How well do first-principles methods describe LiCdFeF6 (P-31c)?

Lattice constant a
- experiment: 5.11 Å (powder X-ray diffraction)
- experiment: 5.118 Å (LiCaAlF6 type)
- calculated, PBE+U: 5.204 Å

Lattice constant c
- experiment: 9.534 Å (powder X-ray diffraction)
- experiment: 9.543 Å (LiCaAlF6 type)
- calculated, PBE+U: 9.731 Å